First-principles data

PBEsol+SOC predicts that a TiTa$_2$(110) slab (space group I4/mmm, no. 139) (7.0 Å thick) has a mean density of states in a window of roughly ±0.2 eV centred on E$_F$ of 1.586 states/eV per atom.
HSE06 hybrid DFT gives Pd$_3$CuGa$_2$ (space group Ibam, no. 72) (remark: doubtful: it includes the strain energy of another functional's geometry) a ΔH$_f$ of -0.66 eV atom⁻¹.
r²SCAN+rVV10+SOC predicts that a CsAuC$_2$(110) slab (space group P4/mmm, no. 123) (16.7 Å thick) has a surface energy per unit area of 0.21 J/m^2.
HSE12s gives a Ta$_2$VW$_3$(110) slab (space group P4/mmm, no. 123) (8.9 Å thick) an electron work function of 4.94 eV.
r2SCAN meta-GGA predicts that Sc$_4$SbTeSeS (space group P2/m, no. 10) has a cell volume per atom of 22.1 Å³ per atom.
r²SCAN+D3(BJ)-ATM gives the (10-10) surface of Hf6GaSb2 (space group P-62m) (13.0 Å film) a surface energy per unit area of 1.93 J/m^2.
HSE06 hybrid DFT gives a sulfur dopant on a phosphorus site (SP) (site 1 of 2) in Ga$_4$NP$_3$ (space group Pmm2, no. 25) (1 of 12 replaced) a calculated maximum bandgap in the neighbourhood of the Fermi energy of 0.591 eV and a calculated E$_{gap}$ (HOMO-LUMO) of 0.000 eV.
SCAN+rVV10 gives a BaCuPS$_4$(100) slab (space group I$\bar{4}$, no. 82) (16.9 Å thick) (remark: doubtful: it includes the strain energy of another functional's geometry) a surface energy per unit area of 0.25 J/m^2.
HSE06 hybrid DFT gives In$_5$GaAs$_3$Sb$_3$ (space group Cm, no. 8) a calculated maximum bandgap in the neighbourhood of the Fermi energy of 0.208 eV and a calculated E$_{gap}$ (HOMO-LUMO) of 0.208 eV.
DFT (PBEsol) predicts that a neutral oxygen vacancy defect (VO) (next to 1 Fe) in LiFePb$_2$O$_6$ (space group R3, no. 146) (40-atom supercell, elemental reference states) has a defect formation energy of 1.64 eV.
HSE06 hybrid DFT gives a SrTl$_3$(111) slab (space group Pm$\bar{3}$m, no. 221) (16.9 Å thick) (remark: doubtful: the cells may differ in a second way, such as a distortion that only some of them made, so their differences needn't come from the stated change) a mean density of states in a window of roughly ±0.2 eV centred on E$_F$ of 0.563 states/eV per atom.
HSE06 hybrid DFT gives a (11$\bar{2}$0) surface slab of hafnium(III) nitride (HfN) (around 8 angstroms thick, outermost hafnium swapped out for titanium) an electron work function of 3.32 eV.
HSE06 hybrid DFT gives Ag$_3$Cu$_4$ (space group R3, no. 146) a ΔH$_f$ of 0.08 eV atom⁻¹.
HISS gives a Sn$_5$Se$_6$(010) slab (space group C2/m, no. 12) (18.4 Å thick) a mean density of states in a window of roughly ±0.2 eV centred on E$_F$ of 0.156 states/eV per atom.
In experiments on undoped GaSe (R3m), the band gap is 2.0 eV. rVV10 gives a vanadium dopant on a gallium site (site 2 of 2) in gamma-gallium monoselenide (space group R3m, no. 160) (V doping level: 12.5%) a calculated maximum bandgap in the neighbourhood of the Fermi energy of 0.497 eV and a calculated E$_{gap}$ (HOMO-LUMO) of 0.497 eV.
Measurements on Cu2HgI4 (I-42m) find a band gap of 1.96 eV (film, optical measurement). B3PW91 gives a bromine dopant on an iodine site (BrI) in copper tetraiodomercurate (Cu$_2$HgI$_4$) (space group P$\bar{4}$2m, no. 111) (1 of 16 replaced) (remark: doubtful) a calculated maximum bandgap in the neighbourhood of the Fermi energy of 1.714 eV.
HSE06 hybrid DFT gives a SrAu$_2$Ga$_2$Sn(11$\bar{2}$0) slab (space group P$\bar{3}$m1, no. 164) (4.5 Å thick) a mean density of states in a window of roughly ±0.2 eV centred on E$_F$ of 0.418 states/eV per atom.
DFT-LDA gives a neutral copper vacancy defect (VCu) in ScCu$_6$O$_8$ (space group Fm$\bar{3}$m, no. 225) (30 atoms per supercell) a mean density of states in a window of roughly ±0.4 eV centred on E$_F$ of 0.413 states/eV per atom.
PET-OMat-S (machine-learned potential) predicts that a neutral arsenic vacancy defect (VAs) (site 6 of 6) in InGa$_3$Al$_2$As$_6$ (space group P1, no. 1) (24-atom supercell, elemental reference states) has a defect formation energy of 3.30 eV.
DFT (PBEsol) predicts that an aluminum dopant on an indium site (AlIn) in Ti$_5$In$_3$ (space group P6$_3$/mcm, no. 193) (1 of 12 replaced) has a substitution energy of -0.39 eV.
HISS gives the (010) surface of CsTlCu2Cl4 (space group I222) (7.9 Å film) a valence band maximum below the vacuum level of 7.41 eV.
HSE06 hybrid DFT predicts that a RbCo$_3$O$_6$(010) slab (space group C2/m, no. 12) (12.6 Å thick) has a calculated electronic band gap of 0.00 eV.
EAM (force field) predicts that the (110) surface of TiAu2Al (space group Fm-3m) (4.5 Å film) has a surface energy per unit area of 0.99 J/m^2.
MACE-MPA-0 (machine-learned potential) gives Zr2Pd3NiAl2 (space group P3m1) a bulk modulus B of 142 GPa.
WC gives a neutral lithium vacancy defect (VLi) (3-fold site) in anticotunnite dilithium sulfide (Li-rich limit, 48-atom supercell) (remark: doubtful: it includes the strain energy of another functional's geometry) a defect formation energy of 3.23 eV.
DFT (PBEsol) predicts that a MnPt$_7$Ge$_2$(100) slab (space group I4/mmm, no. 139) (7.9 Å thick) has a surface energy per unit area of 1.82 J/m^2.
r2SCAN meta-GGA gives La2TiZnAs2O2 (space group P-4m2) a mean density of states in a window of roughly ±0.4 eV centred on E$_F$ of 0.487 states/eV per atom.
DFT (PBEsol) predicts that NbP4 (space group C2/c) has a mean density of states in a window of roughly ±0.4 eV centred on E$_F$ of 0.402 states/eV per atom.
HSE06 hybrid DFT gives Ca4Zn3In (space group I4/mmm) (remark: doubtful) a mean density of states in a window of roughly ±0.4 eV centred on E$_F$ of 0.521 states/eV per atom.
r2SCAN meta-GGA predicts that BaSrY$_2$O$_5$ (space group Cm, no. 8) has a volumetric mass density of 5.309 g cm⁻³, an average nearest-neighbor distance of 2.316 Å, a unit cell dimension a of 12.24 Å, a b of 4.259 Å, a lattice parameter c of 7.032 Å and a conventional unit cell angle β of 124.5 °.
r2SCAN meta-GGA gives a Hf$_2$WSi$_2$(100) slab (space group P4/mbm, no. 127) (16.5 Å thick) a mean density of states in a window of roughly ±0.2 eV centred on E$_F$ of 0.551 states/eV per atom.
r2SCAN meta-GGA predicts that neutral tin on the zinc site (SnZn) (next to 2 Sn and 2 Zn) in Sr$_2$Zn$_5$Sn$_3$ (space group P4mm, no. 99) (30-atom supercell, elemental reference states) has a defect formation energy of 0.21 eV.